Calculated properties

Crystal  Symmetry  System  Functional  Result  measured
palladium tantalum selenide (PdTa2Se5)  -  2D sheet  GGA-PBEsol  cell parameter a 3.477 angstrom; b 15.70 angstrom; mean NN distance 2.535 angstrom; thickness t measured between outermost atomic centres 4.780 angstrom  -
AgAl intermetallic  P-6m2, hexagonal  under biaxial strain of +0.8% in the (0001) plane  DFT-LDA  cell parameter a 2.920 angstrom; c-axis lattice parameter 4.299 angstrom; ρ 7.051 g/cm3; mean NN distance 2.732 angstrom; distance from silver to the closest atom in its first coordination shell 2.732 angstrom; longest Ag–X distance (X = first-shell neighbor) 2.920 angstrom  -
Li3FeN2  Ibam  -2.4% uniaxial strain along [010]  GGA-PBEsol  cell parameter a 4.761 angstrom; b 9.173 angstrom; c-axis lattice parameter 4.622 angstrom; ρ 3.445 g/cm3; mean NN distance 1.965 angstrom; distance from nitrogen to the closest atom in its first coordination shell 1.882 angstrom  Li3FeN2 (Ibam): a = 4.872, b = 9.677, c = 4.792 Å (powder, X-ray diffraction, on the paper's own axes)
potassium sodium chloride (K2NaCl3)  P-3m1, trigonal  under biaxial strain of +1.2% in the (0001) plane  GGA-PBE  cell parameter a 4.381 angstrom; c-axis lattice parameter 10.59 angstrom; ρ 1.957 g/cm3; mean NN distance 3.055 angstrom; distance from potassium to the closest atom in its first coordination shell 3.154 angstrom; longest K–X distance (X = first-shell neighbor) 3.155 angstrom  -
Al2NP  R3m  +1% biaxial strain in the (11-20) plane  GGA-PBEsol  cell parameter a 3.466 angstrom; c-axis lattice parameter 17.61 angstrom; ρ 2.712 g/cm3; mean NN distance 2.034 angstrom; distance from aluminum to the closest atom in its first coordination shell 1.911 angstrom; longest Al–X distance (X = first-shell neighbor) 2.079 angstrom  -
epsilon-W2C  -  -  r2SCAN meta-GGA  cell parameter a 5.234 angstrom; c-axis lattice parameter 4.750 angstrom; ρ 16.79 g/cm3; mean NN distance 2.103 angstrom; distance from tungsten to the closest atom in its first coordination shell 2.098 angstrom; longest W–X distance (X = first-shell neighbor) 2.120 angstrom  a = 5.185, c = 4.723 Å (ε-Fe2N type, powder, sintered at 1920 K, composition about WC0.43-0.45, neutron diffraction); W2C (hexagonal (L'3), P63/mmc): density 17.34 g/cm³ (X-ray density)
antimonselite (Sb2Se3)  -  -  r2SCAN+D3(BJ)  cell parameter a 12.00 angstrom; b 3.987 angstrom; c-axis lattice parameter 11.53 angstrom; ρ 5.784 g/cm3; mean NN distance 2.647 angstrom; distance from selenium to the closest atom in its first coordination shell 2.600 angstrom  a = 11.741, b = 3.962, c = 11.585 Å (orthorhombic, 40 K, Pnma setting, powder XRD, on the paper's own axes), density 5.8 g/cm³ (orthorhombic)
ordered AgCl0.5Br0.5  Imma, orthorhombic  under biaxial strain of +2.4% in the (001) plane  GGA-PBE  cell parameter a 8.299 angstrom; b 11.75 angstrom; c-axis lattice parameter 7.832 angstrom; ρ 5.761 g/cm3; mean NN distance 2.842 angstrom; distance from silver to the closest atom in its first coordination shell 2.811 angstrom  -
C1 Hf2 N2 Zr1  Pm, monoclinic  -  GGA-PBEsol  cell parameter a 5.578 angstrom; b 3.222 angstrom; c-axis lattice parameter 7.874 angstrom; ρ 11.46 g/cm3; mean NN distance 2.256 angstrom; ∠(a, c) of the conventional cell 90.06 degrees  -
Mo1 S1 Se1  P3m1, trigonal  -  PBE+D3(BJ)  cell parameter a 3.211 angstrom; c-axis lattice parameter 24.79 angstrom; ρ 6.210 g/cm3; mean NN distance 2.454 angstrom  Mo1 S1 Se1 (P3m1): a = 3.25 Å (film, 1 layer, 13 K, STM height profile)
Ge5 Si5 Sn2  P3m1, trigonal  +1% [11-20] uniaxial strain  GGA-PBE  cell parameter a 4.095 angstrom; c-axis lattice parameter 20.04 angstrom; ρ 4.201 g/cm3; mean NN distance 2.467 angstrom; distance from silicon to the closest atom in its first coordination shell 2.353 angstrom; longest Si–X distance (X = first-shell neighbor) 2.623 angstrom  -
tantalum tungsten carbide (Ta4WC5)  R-3m, rhombohedral  -  GGA-PBEsol  cell parameter a 3.130 angstrom; c-axis lattice parameter 38.27 angstrom; ρ 14.85 g/cm3; mean NN distance 2.207 angstrom  -
Pd3AuSn2 intermetallic  P-3m1, trigonal  -1% [1-100] uniaxial strain  GGA-PBEsol  cell parameter a 4.518 angstrom; c-axis lattice parameter 5.713 angstrom; ρ 12.29 g/cm3; mean NN distance 2.715 angstrom; distance from tin to the closest atom in its first coordination shell 2.645 angstrom; longest Sn–X distance (X = first-shell neighbor) 3.116 angstrom  -
Fe13Mn3  P4/mmm  -  GGA-PBEsol  cell parameter a 5.577 angstrom; c-axis lattice parameter 5.530 angstrom; ρ 8.599 g/cm3; mean NN distance 2.405 angstrom; distance from iron to the closest atom in its first coordination shell 2.401 angstrom; longest Fe–X distance (X = first-shell neighbor) 2.415 angstrom  -
ordered Cd0.25Zn0.75O  Cm, monoclinic  -  GGA-PBEsol  cell parameter a 10.72 angstrom; b 6.643 angstrom; c-axis lattice parameter 7.856 angstrom; ρ 6.017 g/cm3; mean NN distance 1.998 angstrom; ∠(a, c) of the conventional cell 132.7 degrees  -
HfVWC2  R3m  -  GGA-PBEsol  cell parameter a 3.080 angstrom; c-axis lattice parameter 21.55 angstrom; ρ 12.30 g/cm3; mean NN distance 2.119 angstrom  -
ordered GaSe0.75S0.25  P3m1, trigonal  under biaxial strain of -2% in the (0001) plane  PBE+D3(BJ)  cell parameter a 3.663 angstrom; c-axis lattice parameter 15.92 angstrom; ρ 4.916 g/cm3; mean NN distance 2.430 angstrom; distance from sulfur to the closest atom in its first coordination shell 2.372 angstrom; longest S–X distance (X = first-shell neighbor) 2.372 angstrom  -
Ge1 Hf1 Nb3 Si3  Pm, monoclinic  -0.5% [010] uniaxial strain  GGA-PBE  cell parameter a 5.130 angstrom; b 3.757 angstrom; c-axis lattice parameter 6.736 angstrom; ρ 7.854 g/cm3; mean NN distance 2.544 angstrom; distance from germanium to the closest atom in its first coordination shell 2.534 angstrom  -
potassium copper oxide (KCu3O2)  R-3m, rhombohedral  under 2.5 GPa  GGA-PBEsol  cell parameter a 6.102 angstrom; c-axis lattice parameter 8.730 angstrom; ρ 4.632 g/cm3; mean NN distance 1.924 angstrom; ⟨dNN⟩ (K site, 2-fold coordination) 2.499 angstrom  -
O12 Si3 Sn2 Ti1  P2, monoclinic  under biaxial strain of +1% in the (100) plane  GGA-PBEsol  cell parameter a 5.721 angstrom; b 5.159 angstrom; c-axis lattice parameter 9.367 angstrom; ρ 3.374 g/cm3; mean NN distance 1.692 angstrom; distance from titanium to the closest atom in its first coordination shell 1.797 angstrom  -
ordered In0.75Ga0.25Sb  P3m1, trigonal  under biaxial strain of +4.5% in the (0001) plane  GGA-PBEsol  cell parameter a 4.730 angstrom; c-axis lattice parameter 14.61 angstrom; ρ 5.284 g/cm3; mean NN distance 2.801 angstrom; distance from indium to the closest atom in its first coordination shell 2.839 angstrom; longest In–X distance (X = first-shell neighbor) 2.872 angstrom  -
titanium platinum silicide (Ti3PtSi4)  Pm, monoclinic  +1% [001] uniaxial strain  GGA-PBEsol  cell parameter a 4.910 angstrom; b 3.702 angstrom; c-axis lattice parameter 6.393 angstrom; ρ 6.447 g/cm3; mean NN distance 2.460 angstrom; distance from titanium to the closest atom in its first coordination shell 2.489 angstrom  -
tetrataenite (NiFe)  -  -  GGA-PBEsol  cell parameter a 2.468 angstrom; c-axis lattice parameter 3.534 angstrom; ρ 8.835 g/cm3; mean NN distance 2.468 angstrom  a = 2.533, c = 3.582 Å (tetrataenite, X-ray diffraction); NiFe (tetrataenite, P4/mmm): density 8.275 g/cm³ (calculated from cell)
Cs1 Ge2 I6 Rb1  Pm, monoclinic  -  GGA-PBEsol  cell parameter a 6.648 angstrom; b 8.266 angstrom; c-axis lattice parameter 8.123 angstrom; ρ 4.474 g/cm3; mean NN distance 2.964 angstrom; ∠(a, c) of the conventional cell 110.7 degrees  -